## cesium lithium rhodium chloride CsLi2RhCl6 (R-3)
r²SCAN results
frequency of the lowest Γ-point optical mode (negative values denote imaginary frequencies): 37.19 cm^-1
average electronic part of the relative permittivity: 2.856
orientationally averaged refractive index in the long-wavelength limit: 1.690
refractive index difference ne − no: -0.143

## ScS (P63/mmc)
WC results
electronic density of states near the Fermi level (within about 0.2 eV): 0.597 states/eV per atom
⟨vF⟩: 3.987 10⁵ m/s

## MgSnN2 (I41/amd)
HSE06 results
frequency of the lowest Γ-point optical mode (negative values denote imaginary frequencies): 162.8 cm^-1

## mercury zinc tin antimonide HgZnSn2Sb4 (I-4)
PET-OMat-S (machine-learned potential) results
remark: without LO-TO splitting
ω_max(Γ): 174 cm^-1

## barium silver arsenide Ba2AgAs (R-3m), in the Ba2AgP lattice
LDA results
calculated bandgap energy: 0.55 eV

## Mg5ZnTe3Se3 (R3)
PBEsol results
Debye temperature derived from elastic moduli: 206.6 K

## In2Al2PBi3 (P3m1)
HSE06 results
calculated bandgap energy: 0.00 eV

## Li-Hf-Pt-Tl compound LiHfPtTl (F-43m)
LDA results
CBM effective mass: 1.39 m0

## delafossite AgGaO2 (R-3m), (0001)-plane biaxial strain: -3%
PBEsol results
calculated minimum direct energy gap: 1.747 eV
expt.: unstrained AgGaO2 (Pna21): band gap 2.19 eV (powder)

## lanthanum gold zinc silicide LaAuZn2Si (Imm2)
PET-OMat-S (machine-learned potential) results
enthalpy of formation: -0.56 eV per atom

## BaCaHg2Al2 (P-3m1)
HSE06 results
electronic density of states near the Fermi level (within about 0.2 eV): 0.312 states/eV per atom
Voigt–Reuss–Hill shear modulus: 32.15 GPa
Hill-averaged Young's modulus: 77.41 GPa
C11: 112.1 GPa
C12: 21.53 GPa
C13: 19.46 GPa

## Nd3SiN (Pm-3m)
PBEsol results
enthalpy of formation: -0.95 eV per atom

## half-Heusler ZrNiGe (F-43m)
PET-OMat-S (machine-learned potential) results
remark: without LO-TO splitting
ω_max(Γ): 245 cm^-1

## Na2ZnO2 (Ibam)
SevenNet-0 (machine-learned potential) results
enthalpy of formation: -1.38 eV per atom
expt.: Na2ZnO2 (phase not stated): formation enthalpy -188 kcal/mol (298 K)

## Nb-Pd compound Nb2Pd (I4/mcm), (001)-plane biaxial strain: -1.6%
r²SCAN results
cell length a: 6.271 angstrom
unit-cell parameter c: 5.215 angstrom
ρ: 9.465 g/cm^3
average nearest-neighbor distance ⟨dNN⟩: 2.633 angstrom
shortest Pd–neighbor distance in the first coordination shell: 2.608 angstrom
longest center-to-vertex distance in the Pd coordination polyhedron: 2.723 angstrom

## Mo-Ni compound MoNi4 (R-3m)
WC results
remark: doubtful: it includes the strain energy of another functional's geometry
enthalpy of formation: 0.13 eV per atom